Computed values

tetragonal intermetallic MgCdCu [No. 129] by PBEsol (remark: without LO-TO splitting) -> highest-frequency Γ mode without LO–TO splitting 257 cm-1
rhombohedral Sn2Ge3S2Se3 [No. 160], under 1 GPa by HSE06 -> volume 23.4 Å³ per atom
monoclinic barium lanthanum bismuth oxide Ba2LaBiO6 [No. 12], uniaxial strain ∥ [010]: -3% by r2SCAN -> strain energy Es 6.626 meV per atom, uniaxial stress σ (positive in tension) -4.161 GPa
tetragonal CaAgSiGe2 [No. 107] by PBEsol -> volume 19.8 Å³ per atom
rock salt tantalum carbide, -1.5% equibiaxial strain in (110) by r2SCAN -> density 14.71 g/cc, avg. NN distance rNN 2.198 Å, minimum distance from Ta to its nearest neighbors 2.198 Å, longest Ta–neighbour distance in the first coordination sphere 2.226 Å, εzz (z normal to the (110) plane) 1.051 %; vs measured: unstrained TaC (NaCl type, Fm-3m): density 14.5 g/cm³ (X-ray density)
cubic indium manganese zinc fluoride In2MnZnF6 [No. 225] by r2SCAN -> electron effective mass 0.43 m_e
NaCl-type strontium oxide, uniaxial strain ∥ [111]: -2.4% by r2SCAN -> static dielectric constant ε0 16.5; vs measured: unstrained SrO (Fm-3m): static permittivity 13.3 (273 K, dielectric measurement at 2 MHz)
rhombohedral zirconium tin selenide ZrSn2Se6 [No. 148] by PET-MAD-S 1.6 (machine-learned potential) (remark: doubtful: it includes the strain energy of another functional's geometry) -> formation energy from the elements -0.77 eV/atom
KBr2 [C2/m] by mBEEF -> formation energy from the elements -1.43 eV/atom
Ti2TaNb3 [P3m1] by MACE-MPA-0 (machine-learned potential) -> bulk elastic modulus 143 GPa
orthorhombic scandium hafnium nitride Sc2HfN2 [No. 71] by MACE-MPA-0 (machine-learned potential) -> polycrystalline shear modulus in the Voigt-Reuss-Hill approximation 100.9 GPa, Young's modulus (Voigt–Reuss–Hill average) 247.7 GPa, Hill-averaged Poisson ratio 0.228, polycrystalline P-wave velocity 6.357 km s⁻¹, polycrystalline transverse sound velocity 3.775 km s⁻¹, ΘD (elastic) 517.6 K
alpha-ZrCr2 by rVV10 -> lowest zone-centre optic mode frequency (negative when imaginary) 183.3 cm-1
Sc3GaN4 [Cmmm], -1.5% biaxial strain in the (010) plane by N12-SX -> calculated Eg^dir 1.565 eV
rhombohedral barium calcium fluoride BaCaF2 [No. 166], uniaxial strain ∥ [11-20]: +1.6% by PBEsol -> strain energy Es 0.893 meV per atom, uniaxial stress σ (positive in tension) 0.682 GPa
rhombohedral intermetallic BaSr4 [No. 166] by r2SCAN (remark: doubtful) -> phonon-limited basal-plane resistivity at 300 K 64.70 μΩ·cm, c-axis electron-phonon resistivity at 300 K 55.20 μΩ·cm, total EPC strength λ 0.240, mean free path le of conduction electrons at 300 K 8.536 nm
tetragonal intermetallic Ti2Co3NiAl6 [No. 107], under 6 GPa by optB88-vdW -> calculated VBM–CBM gap 0.00 eV
cubic sodium thallium aluminum fluoride NaTl2AlF6 [No. 225] by DD-RSH-CAM+SOC -> calculated Eg^dir 7.237 eV
orthorhombic La2PdPtIn2Ga4 [No. 21] by MS-PBEl -> formation energy from the elements -0.73 eV/atom
hexagonal intermetallic RuAl4 [No. 187] by r2SCAN -> electronic DOS in a window of about ±0.2 eV centered on the Fermi energy 0.406 states/eV per atom
tetragonal MgZnGe2As4 [No. 82] by MACE-MPA-0 (machine-learned potential) -> bulk elastic modulus 58 GPa
Ba2SSe [P4/mmm], on the lattice of Sr2SSe by PBEsol -> lowest zone-centre optic mode frequency (negative when imaginary) 35.32 cm-1, average electronic part of the relative permittivity 6.035, isotropically averaged refractive index n(λ → ∞) 2.457, Δn (ne − no) -0.005
Y6TeO12 [R-3] by mBEEF (remark: doubtful: it includes the strain energy of another functional's geometry) -> formation energy from the elements -3.48 eV/atom
ZrTiAu [Imma] by r2SCAN -> formation energy from the elements -0.35 eV/atom
rhombohedral intermetallic Y2ZnPt3 [No. 166] by r2SCAN -> electronic DOS in a window of about ±0.2 eV centered on the Fermi energy 0.453 states/eV per atom, polycrystalline shear modulus in the Voigt-Reuss-Hill approximation 59.47 GPa, Young's modulus (Voigt–Reuss–Hill average) 157.6 GPa, C11 268.5 GPa, C12 83.95 GPa, C13 96.85 GPa
Zr6C2O [P-31m] by PBEsol -> lowest zone-centre optic mode frequency (negative when imaginary) 145.1 cm-1
trigonal Mg2Hf4CN [No. 164] by HSE06 -> calculated VBM–CBM gap 0.00 eV
hexagonal strontium copper silver phosphide Sr2CuAgP2 [No. 187] by PBEsol -> formation energy from the elements -0.80 eV/atom
tetragonal scandium antimonide ScSb2 [No. 140] by PBEsol -> basal-plane ρλ 17.42 10⁻¹⁶ Ω m², ρλ figure of merit for c-axis transport 9.871 10⁻¹⁶ Ω m², Hill-averaged Poisson ratio 0.374, polycrystalline P-wave velocity 3.837 km s⁻¹, polycrystalline transverse sound velocity 1.723 km s⁻¹, ΘD (elastic) 200.8 K
MgCd2S2Te [P3m1], +1.5% biaxial strain in the (0001) plane by SevenNet-l3i5 (machine-learned potential) (remark: without LO-TO splitting) -> highest-frequency Γ mode without LO–TO splitting 278 cm-1
rhombohedral Sn2GaSbS5 [No. 160] by rVV10 -> electronic DOS in a window of about ±0.2 eV centered on the Fermi energy 0.201 states/eV per atom
cubic intermetallic Ti3Rh [No. 221] by LDA -> volume 15.0 Å³ per atom
tetragonal Ba2ZrS2Se2 [No. 139] by r2SCAN -> volume 29.3 Å³ per atom